Simulation summary

alpha-Pt₂Si, -0.5% biaxial strain in the (001) plane | PBEsol+SOC | calculated VBM–CBM gap: 0.00 eV
Ni3IrGe2Si2 in I4mm, -3% uniaxial strain along [110], other dimensions held | GGA-PBE | near-Fermi-level density of states (DOS, window half-width ≈ 0.2 eV): 0.219 states/eV per atom | strain energy: 6.972 meV atom⁻¹ | uniaxial stress σ (positive in tension): -5.941 GPa
KRbSn2O3 in R-3m | MACE-MPA-0 (machine-learned potential) | V/N: 24.5 Å3/atom
Sr₂CaMoO₆ in Fm3̄m, at 8 GPa | GGA-PBEsol | unit-cell edge length a: 8.072 Å | ρ: 5.142 g/cm^3 | mean distance to the closest neighbouring atom: 2.106 Å | shortest O–neighbor distance in the first coordination shell: 1.886 Å | d_max from O to its first coordination shell: 1.886 Å | ΔV/V_0: -5.405 %
CoSi₂ in I4/mmm, at 4 GPa | GGA-PBE | V/N: 11.7 Å3/atom; vs observed: CoSi2 (Fm-3m) at ambient pressure: volume 12.87 Å³/atom (diffraction)
Mn₂NiAuAs₂ in R3m | LAK | net spin moment: 1.51 μB per atom
Ga5AlN6 in R3 | GFN1-xTB (tight binding) | lowest Γ-point phonon frequency excluding acoustic modes (imaginary reported as negative): 99.20 1/cm
Ga₂AlP₃ in I4̄m2 | GGA-PBE | second-order elastic constant C13: 55.41 GPa | second-order elastic constant C33: 124.6 GPa | second-order elastic constant C44: 62.89 GPa | VRH Poisson's ratio: 0.239 | empirical-model Hv: 7.520 GPa | polycrystalline longitudinal sound velocity: 6.495 km/s